rhombohedral MgCdGeSiO<sub>6</sub> in R3, +3% isotropic strain within the (0001) plane
functional: r2SCAN
volume per atom: 10.5 Å3/atom

cubic cobalt (Co) in Fm-3m
functional: PBEsol
volume per atom: 10.4 Å3/atom
lab value: volume 11.17 Å³/atom (diffraction)

rhombohedral Ti<sub>4</sub>NbN<sub>5</sub> in R-3m, uniaxial strain ∥ [11-20]: -0.75%
functional: PBE
volume per atom: 9.8 Å3/atom

δ1-molybdenum mononitride
functional: PBEsol
volume per atom: 9.9 Å3/atom
lab value: MoN (P63mc): volume 10.01 Å³/atom (diffraction)

trigonal Hg<sub>4</sub>SSe<sub>3</sub> in P3m1, +2.4% isotropic strain within the (0001) plane
functional: PET-OMAD-S (machine-learned potential)
volume per atom: 28.7 Å3/atom

CaZrO2S in P4/mmm
functional: PBEsol
volume per atom: 17.1 Å3/atom

cubic LiCdPtSn in F-43m
functional: r2SCAN
volume per atom: 17.6 Å3/atom

hexagonal MnMoN<sub>2</sub> in P-6m2, P = 12 GPa
functional: PBEsol
volume per atom: 8.7 Å3/atom